Computed values

ordered In0.5Ga1.5O3 (Cm, #8), (100) plane strained biaxially by -2.4% by PBEsol+D3(BJ) => calculated direct gap Eg,dir 1.866 eV; vs observed: In0.5Ga1.5O3 (alloy, monoclinic beta-Ga2O3 type (dominant), C2/m): band gap 4.55 eV (film)